DFT results

LDA predicts that a two-dimensional (2D) nanosheet of SnGeS2 has an ionization energy of 5.09 eV. PBE predicts that a F_O center (site 2 of 2) in GaAlO3 (R32) (8.33% F-doped) has an a-axis length of 5.001 Å, a cell length c of 13.55 Å, an average distance from the dopant site to its 4 nearest neighbors of 2.253 Å and a ΔV/V (per-atom volumes) of 4.827 %. revTPSS predicts that the (10-10) facet of 2H-Si (13.3 Å film with H-terminated surfaces) has an electron affinity (EA) of 3.92 eV. PBE gives the (0001) facet of β-Sn3N4 (6.9 Å slab) an ionization energy of 5.80 eV. As measured, Sn3N4 (Fd-3m) has an ionisation energy of 5.9 eV (film). PBE gives BaSrScTaO6 (F-43m) a formation energy of -3.16 eV atom⁻¹. HSE06@PBE gives the (110) facet of 3C-GaP (7.7 Å slab) a theoretical VBM–CBM gap of 1.87 eV. As measured, bulk GaP (zincblende, F-43m) has a band gap of 2.27 eV (300 K). WC gives the (11-20) facet of GaBSb2 (R3m) (8.0 Å slab) an ionization energy of 4.58 eV. MACE-MPA-0 (machine-learned potential) gives Al2SnO5 (Cmcm) a modulus of rigidity (Hill average) of 78.92 GPa, an isotropic Young's modulus in the Voigt–Reuss–Hill (VRH) scheme of 205.6 GPa, a highest zone-center phonon frequency of the computed cell of 819.4 cm^-1, a ν (Hill average) of 0.302, a longitudinal sound velocity v_l (polycrystalline) of 7.744 km/s and an aggregate shear-wave velocity V_S of 4.121 km/s.